Task: estimate the vdW-DF-C09 result for CaYAgIn (F-43m, No. 216).
Answer: volume 25 Å^3/atom

Q: What does PBEsol give for MgHg2O3 (Pmm2, No. 25)?
A: The volume is 15 Å^3/atom.

Task: estimate the PBEsol result for Ga2Se5 (I4/m, No. 87).
Answer: volume 24 Å^3/atom

Task: estimate the LDA result for RhZn2In (I-4m2).
Answer: volume 15 Å^3/atom

Task: estimate the PET-MAD-S 1.6+D3(BJ) (machine-learned potential) result for GaAlAsSb (Pmc21, No. 26) (biaxial ε_∥ = +0.5%, (100) plane).
Answer: volume 26 Å^3/atom

Task: estimate the PBEsol result for Mg3Mn2FePt6 (Cmmm, No. 65) (remark: not the ground state; doubtful: it relaxed to a cell whose proportions differ from the given one's by over 8%).
Answer: volume 15 Å^3/atom

Task: estimate the PBEsol result for KInS (P21/m, No. 11) (biaxial ε_∥ = +3%, (001) plane).
Answer: volume 30 Å^3/atom

Task: estimate the PBEsol result for WSe3 (tungsten triselenide) (Pm-3m, No. 221) (biaxial ε_∥ = +0.8%, (001) plane).
Answer: volume 30 Å^3/atom

Q: What does PBEsol give for FeGa (Pm-3m, No. 221)?
A: The volume is 12 Å^3/atom.
Experimentally, FeGa (R-3m) has a volume of 13.33 Å³/atom (diffraction).

Task: estimate the r²SCAN result for Zr3Ti3Ge2As (P-62m, No. 189) (biaxial ε_∥ = +2%, (0001) plane).
Answer: volume 18 Å^3/atom

Task: estimate the SevenNet-0 (machine-learned potential) result for Lu2Mn3Fe (R-3m, No. 166).
Answer: volume 15 Å^3/atom

Task: estimate the HSE06 result for Ga3AlNAs3 (Pm, No. 6).
Answer: volume 19 Å^3/atom